Calculated properties

We ran r2SCAN+rVV10 on Na1 Sb1 Se2 in Pc and found that its E_form is -0.73 eV per atom.

When Al1 Pd1 Ti6 in Pm-3 is calculated with r2SCAN+rVV10, the E_form is -0.28 eV per atom.

When Ti2N (P42/mnm) is measured, the formation enthalpy is -397.4 kJ/mol (handbook value quoted as experimental). When ε-Ti2N is calculated with DFT (r2SCAN), the E_form is -1.46 eV per atom.

When Cl6 Mg1 Se1 in R-3 is calculated with r2SCAN+rVV10, the E_form is -1.04 eV per atom.

We ran r2SCAN+rVV10 on As1 Cr1 Te1 in Pmn21 and found that its E_form is -0.33 eV per atom.

We ran DFT (r2SCAN) on Cd1 Ga1 Ni3 S2 in R-3m and found that its E_form is -0.45 eV per atom.

We ran DFT (PBE) on Ag3 Na3 Sb2 in P-3m1 and found that its E_form is -0.23 eV per atom.

When I3 Nb1 in P63/mcm is calculated with r2SCAN+D4, the E_form is -0.60 eV per atom.

When Ba2 Ca1 Cl6 in Immm is calculated with r2SCAN+rVV10, the E_form is -2.91 eV per atom.

We ran DFT (PBEsol) on Ac1 N2 Os1 in P4/mmm and found that its E_form is -0.78 eV per atom.

We ran DFT (r2SCAN) on delta-Pd2Al3 in P-3m1 and found that its E_form is -0.79 eV per atom.

When AuCu3-type ThSn3 (spin polarization neglected) is calculated with r2SCAN+rVV10, the E_form is -0.47 eV per atom.

We ran DFT (r2SCAN) on H2 K2 Ni1 in Fdd2 and found that its E_form is 0.02 eV per atom.

When Ba1 F1 Os1 P1 in P4/nmm is calculated with DFT (r2SCAN), the E_form is -2.07 eV per atom.

We ran DFT (r2SCAN) on Au2 Cd1 Y2 in P4/mbm and found that its E_form is -0.82 eV per atom.

When Ge1 Na1 Rh2 in Fm-3m is calculated with DFT (PBEsol), the E_form is -0.16 eV per atom.

We ran DFT (r2SCAN) on Be2 Pd1 Ru1 in Fm-3m and found that its E_form is -0.37 eV per atom.

We ran r2SCAN+rVV10 on Ca3BiCl3 in Pm-3m and found that its E_form is -2.10 eV per atom.

We ran HSE06+D3 on C2 K1 N3 in P21/m and found that its E_form is -0.24 eV per atom.

We ran DFT (r2SCAN) on Bi1 F6 Y1 in Amm2 and found that its E_form is -3.52 eV per atom.

We ran hybrid DFT (HSE06) on Na1 O2 Ta1 in P63/mmc and found that its E_form is -2.29 eV per atom.

When H2 Hf2 Pd1 in I4/mmm is calculated with DFT (r2SCAN), the E_form is -0.56 eV per atom.

We ran r2SCAN+rVV10 on Rh3InPb2 in P-6m2 and found that its E_form is -0.23 eV per atom.

We ran rev-vdW-DF2 on Au2 Cl5 Rb2 in P-1 and found that its E_form is -1.14 eV per atom.

When Ac1 O6 Rb1 Zr2 in Pmn21 is calculated with DFT (r2SCAN), the E_form is -3.45 eV per atom.

We ran DFT (r2SCAN) on Pd5 Zr1 in Cmmm and found that its E_form is -0.62 eV per atom.

When defect stannite HgIn2Te4 is calculated with r2SCAN+rVV10, the E_form is -0.38 eV per atom.

When α-Na2MgPb is calculated with DFT (r2SCAN), the E_form is -0.25 eV per atom.

Experiment gives BaCl2 (Pnma) a formation enthalpy of -855 kJ/mol (298 K). We ran DFT (PBEsol) on cubic BaCl2 in Fm-3m and found that its E_form is -2.66 eV per atom.

When NaCaSb in Pnma is calculated with DFT (r2SCAN), the E_form is -0.96 eV per atom.

When B3 Na2 O10 Sm3 in Cm is calculated with DFT (r2SCAN), the E_form is -3.04 eV per atom.

Experiment gives SnO2 (P42/mnm) a formation enthalpy of -577.63 kJ/mol (tetragonal, 298 K). When rutile SnO2 is calculated with r2SCAN+rVV10, the E_form is -1.95 eV per atom.